| compound | symmetry | case | functional | remark | atomic volume [Å3/atom] | experiment |
|---|---|---|---|---|---|---|
| cubic platinum pernitride (PtN2) | No. 205 | -0.75% uniaxial strain along [001] | DFT-r2SCAN | - | 9.3 | - |
| monoclinic ordered GeS1.5Te0.5 | No. 6 | - | rVV10 | - | 23.1 | - |
| orthorhombic Zn4GaSn | No. 47 | - | PET-OMat-S (machine-learned potential) | - | 18.2 | - |
| VGaF6 | R-3 | +0.75% biaxial strain in the (0001) plane | DFT (LDA) | doubtful: it relaxed to a cell whose proportions differ from the given one's by over 8% | 10.8 | - |
| rhombohedral Zn7S2Te5 | No. 160 | - | DFT-r2SCAN | - | 25.9 | - |
| LaPdHgGa2 | F222 | - | r2SCAN+SOC | - | 20.9 | - |
| InGa2P3 | I-4m2 | at 2 GPa | PET-MAD-S 1.6 (machine-learned potential) | - | 21.4 | - |
| LiBa2NbO6 | Fm-3m | - | WC | - | 13.7 | - |
| trigonal ScHfN | No. 156 | - | DFT-r2SCAN | - | 15.8 | - |
| trigonal Ti2CN | No. 164 | - | SevenNet-0 (machine-learned potential) | - | 9.9 | - |
| trigonal Ga3Al2BP6 | No. 156 | - | DFT-r2SCAN | - | 19.0 | - |
| AlSn3Cu2 | Fmm2 | - | r2SCAN+SOC | - | 19.1 | - |
| A15 Fe | Pm-3n | +1.2% biaxial strain in the (001) plane | DFT-r2SCAN | - | 12.2 | unstrained Fe (Im-3m): volume 11.76 Å³/atom (298 K, diffraction) |
| TiTe3 | P21/m | at 2 GPa | HSE06+D3(BJ) | - | 23.8 | - |
| rhombohedral Zn3InGaS6 | No. 160 | - | r2SCAN+D3(BJ) | - | 20.2 | - |
| orthorhombic PbSi4C5 | No. 44 | - | DFT-r2SCAN | - | 11.6 | - |
| monoclinic Nb4Pt | No. 12 | - | PET-OMat-S (machine-learned potential) | - | 17.6 | - |
| trigonal TaWS2Se2 | No. 156 | - | optB88-vdW | - | 20.7 | - |
| tetragonal BaCu2P2 | No. 129 | - | HISS | - | 18.1 | - |
| orthorhombic ZrNbSi | No. 46 | - | WC | - | 17.3 | - |
| trigonal ScCuS2 | No. 156 | - | DFT-PBEsol | - | 17.5 | volume 18.40 Å³/atom (diffraction) |
| orthorhombic NiB2 | No. 59 | - | DFT (LDA) | - | 7.6 | - |
| trigonal barium digermanide (BaGe2) | No. 164 | - | DFT (LDA) | - | 26.6 | BaGe2 (I41/amd): volume 27.76 Å³/atom (diffraction) |
| wurtzite gallium arsenide | - | -1.5% biaxial strain in the (11-20) plane | PET-OMAD-S (machine-learned potential) | - | 22.3 | unstrained GaAs (F-43m): volume 22.59 Å³/atom (diffraction) |